Computed values

* GaN (gallium mononitride), -1.5% biaxial strain in the (0001) plane: PBEsol lattice parameter a 3.135 Å, unit-cell parameter c 5.225 Å, density 6.252 g/cm3, mean nearest-neighbour distance 1.929 Å, shortest N nearest-neighbour distance 1.929 Å, distance from N to its farthest first-shell neighbor 1.947 Å [expt.: unstrained GaN (wurtzite, P63mc): a = 3.189, c = 5.186 Å (298 K), density 6.1 g/cm³ (300 K)]
* dolomite (C2CaMgO6), at 12 GPa: PET-OMAD-S (machine-learned potential) V/N 9.6 A^3/atom [expt.: C2CaMgO6 (R-3) at ambient pressure: volume 10.72 Å³/atom (diffraction)]
* rock-salt magnesium selenide [Fm-3m]: PBEsol me* 0.28 m0
* ordered Zr0.75Ti0.25N [Pm-3m]: PBEsol longitudinal acoustic velocity (polycrystalline average) 8.445 km/s, polycrystalline shear wave velocity 4.906 km/s, Debye temperature (elastic) 722.4 K
* ordered Mg0.5Zn0.5O [P4/mmm]: PBEsol me* 0.24 m0
* HfIr3 [Pm-3m], +2.4% biaxial strain in the (001) plane: PBEsol in-plane ρ0 × λ (⊥ c) 8.257 10⁻¹⁶ Ω m², ρλ along the c-axis 7.344 10⁻¹⁶ Ω m², E(ε) − E(0) 22.55 meV per atom, mean biaxial stress (tension positive) 9.878 GPa
* fcc lanthanum metal [Fm-3m], +2% biaxial strain in the (001) plane, other dimensions held: PBEsol N(E) within ~0.2 eV of EF 1.854 states/eV per atom, ⟨vF⟩ 4.395 10⁵ m/s, orientationally averaged unscreened plasma frequency 5.762 eV, in-plane Drude plasma frequency 5.756 eV, unscreened plasma frequency along c 5.774 eV, ρ0λ averaged over transport directions 7.276 10⁻¹⁶ Ω m²
* wurtzite ZnTe [P63mc], at 1.5 GPa: PBEsol V/N 27.2 A^3/atom [expt.: ZnTe (P63mc) at ambient pressure: volume 27.59 Å³/atom (diffraction)]